First-principles data

According to PBE, Al$_2$AsSb in P-4m2, #115 has a formation energy from the elements of -0.3 eV per atom.

At the r²SCAN level, W$_2$MoO$_9$ in Cmmm, #65 (remark: doubtful: it includes the strain energy of another functional's geometry) shows a formation energy from the elements of -2.2 eV per atom.

At the rSCAN level, SnC7 in Cm (remark: doubtful: it includes the strain energy of another functional's geometry) shows a formation energy from the elements of 0.7 eV per atom.

According to PBE, In$_2$TeS in R-3m, #166 (remark: doubtful: it includes the strain energy of another functional's geometry) has a formation energy from the elements of -0.3 eV per atom.

At the r²SCAN level, Ni$_3$Sn$_2$Bi$_2$ in Cm, #8 (remark: doubtful: it includes the strain energy of another functional's geometry) shows a formation energy from the elements of 0.0 eV per atom.

According to PBE, Ti$_2$Ta$_2$NbCo$_5$ in P4/mmm, #123 (remark: doubtful: it includes the strain energy of another functional's geometry) has a formation energy from the elements of -0.2 eV per atom.

According to SCAN, TaNiAl$_2$ in I-4m2, #119 (remark: doubtful: it includes the strain energy of another functional's geometry) has a formation energy from the elements of -0.2 eV per atom.

According to PBE, InB2Sb3 in Imm2 has a formation energy from the elements of 0.4 eV per atom.

According to PBEsol, PdNi$_3$Si$_8$ in Cmmm, #65 has a formation energy from the elements of -0.4 eV per atom.

According to LDA, KLaTi$_2$O$_6$ in Amm2, #38 (remark: doubtful: it includes the strain energy of another functional's geometry) has a formation energy from the elements of -3.4 eV per atom.

According to PBEsol, hexagonal La2O3 in P-3m1 has a formation energy from the elements of -3.5 eV per atom. Experimentally, it has a formation enthalpy of -1790 kJ/mol, or -3.71 eV/atom (298 K).

According to rev-vdW-DF2, orthorhombic SnSe in Pnma, #62 has a formation energy from the elements of -0.5 eV per atom. Measurements on it find a formation enthalpy of -91 kJ/mol (298 K, thermochemical tables).

According to LDA, AlInSb$_2$ in Ima2, #46 has a formation energy from the elements of -0.1 eV per atom.

According to PBE+D3(BJ), As4S3Te3 in R3m has a formation energy from the elements of -0.1 eV per atom.

At the SevenNet-l3i5+D3(BJ) (machine-learned potential) level, K$_2$Li$_2$GeSe$_4$ in Fddd, #70 shows a formation energy from the elements of -1.0 eV per atom.

According to PBEsol, Co$_3$Cu$_3$Sn$_2$ in Pmm2, #25 has a formation energy from the elements of 0.0 eV per atom.

According to PBE+U, RbAg$_7$Fe$_2$O$_6$ in C2/m, #12 has a formation energy from the elements of -0.6 eV per atom.

At the r²SCAN+rVV10 level, WSeTe in P63mc shows a formation energy from the elements of -0.3 eV per atom.

According to PBEsol, In$_5$GaNAs$_5$ in P3m1, #156 has a formation energy from the elements of 0.0 eV per atom.

According to PET-MAD-S 1.6 (machine-learned potential), ZrTe$_2$ in P6$_3$/mmc, #194 (remark: doubtful: it includes the strain energy of another functional's geometry) has a formation energy from the elements of -0.9 eV per atom. When ZrTe2 (P-3m1) is measured, the formation enthalpy is -294.1 kJ/mol (powder, 298.15 K, fluorine combustion calorimetry).

According to MACE-MPA-0+D3(BJ) (machine-learned potential), Ga$_4$TeSe$_2$S in P3m1, #156 has a formation energy from the elements of -0.5 eV per atom.

At the rev-vdW-DF2 level, α-GeTe shows a formation energy from the elements of -0.1 eV per atom. Measurements on it find a formation enthalpy of -7.8 kcal/mol, or -0.169 eV/atom (298 K).

At the PBEsol level, ScRuGe$_2$ in Fm-3m, #225 shows a formation energy from the elements of -0.5 eV per atom.

At the PBE+U level, K$_3$B$_2$V$_3$O$_{12}$ in P-62m, #189 shows a formation energy from the elements of -2.4 eV per atom.

At the r²SCAN level, SnGeS2 in R-3m shows a formation energy from the elements of -0.3 eV per atom.

At the MACE-MPA-0 (machine-learned potential) level, Co$_2$PtSi$_6$ in Immm, #71 shows a formation energy from the elements of -0.5 eV per atom.

At the SCAN level, CdZn4S5 in R3m (remark: doubtful: it includes the strain energy of another functional's geometry) shows a formation energy from the elements of -0.9 eV per atom.

According to SCAN, TaSi3C4 in P3m1 (remark: doubtful: it includes the strain energy of another functional's geometry) has a formation energy from the elements of -0.2 eV per atom.

At the PBE level, SnO$_2$ in R32, #155 shows a formation energy from the elements of -1.3 eV per atom. Measurements on SnO2 (rutile, P42/mnm) find a formation enthalpy of -138.8 kcal/mol.

At the PBEsol level, Ba$_3$CdSn$_4$O$_{12}$ in Pmm2, #25 shows a formation energy from the elements of -2.1 eV per atom.

According to r²SCAN, SnTi4C3Ge2 in P3m1 (remark: doubtful: it includes the strain energy of another functional's geometry) has a formation energy from the elements of 0.0 eV per atom.

At the PBEsol level, W$_2$Si$_3$C$_5$ in I-4m2, #119 shows a formation energy from the elements of 0.2 eV per atom.